First-principles data

Formula & Space group & Case & measured & Theory & Remark & Total magnetic moment per atom [μ_B/atom] \\
\hline
MnCuTe2 & P-3m1, #164 & - & - & r²SCAN & - & 1.01 \\
FeNi & Pm-3m, #221 & - & Fe0.5Ni0.5 (alloy, Fm-3m): saturation moment per atom 1.69 μB (experimental value quoted from Swartzendruber et al.) & GGA-PBEsol & - & 1.76 \\
Mn2SeTe & R3m, #160 & (10-10)-layered antiferromagnetic order & - & GGA-PBE & - & 0.00 \\
Co2Ge (dicobalt germanide) & Pnma, #62 & ε_biax = +2% in the (010) plane & - & GGA-PBEsol & - & 0.29 \\
Ni2ZnO4 & I4_1/a, #88 & - & - & GGA-PBEsol & - & 0.29 \\
Fe5Co3Pt2 & P4/mmm, #123 & - & - & LDA & - & 1.91 \\
IrVO3 & R3c, #161 & - & - & SCAN & not the ground state & 0.00 \\
PbMnCl2I2 & - & freestanding sheet, ε_biax = +2.4% in plane & - & HSE03 & - & 0.83 \\
BiVBr6 & - & freestanding sheet & - & GGA-PBE & - & 0.25 \\
La2ScFeO6 & P4/mmm, #123 & - & - & GGA-PBEsol & - & 0.23 \\
WReS4 & P-6m2, #187 & pressurized to 3 GPa & - & optB88-vdW & - & 0.00 \\
Rb2Fe4Zn2O7 & P4_2/mnm, #136 & - & - & PBE+U & - & 0.00 \\
CaB2CrO6 & R-3, #148 & - & - & GGA-PBE & - & 0.20 \\
ZrTiCu2 & Cm, #8 & uniaxial strain ε = -0.5% along [001] & - & LDA & - & 0.00 \\
Mg2GeCrO5 & P4/nmm, #129 & - & - & r²SCAN & - & 0.44 \\
W4CoAg & R-3m, #166 & lattice parameters set to W4CoCu values & - & GGA-PBEsol & - & 0.08 \\
weberite Na2NiCrF7 & - & - & - & r²SCAN & - & 0.45 \\
SrCo2CO & Fmmm, #69 & - & - & RPBE & - & 0.03 \\
NbFeCoSi & F-43m, #216 & uniaxial strain ε = -3% along [110] & - & GGA-PBEsol & - & 0.49 \\
Sr2TiMnO6 & P4/mmm, #123 & shear strain of +3% between the [110] and [001] directions & - & LDA & not the ground state & 0.30 \\
NiPdSi & F-43m, #216 & lattice parameters set to PtPdSi values & - & WC & - & 0.00 \\
RuMn3Se8 & R-3, #148 & - & - & optB88-vdW & - & 0.26 \\
PtFe & Pm-3m & - & PtFe (L1_0, P4/mmm): saturation moment per atom 1.7 μB (approximate value, magnetometry) & GGA-PBEsol & not the ground state & 1.70 \\
Ca2FeO3Cl & - & sheet, +2% biaxial strain in its plane & - & r²SCAN & - & 0.69 \\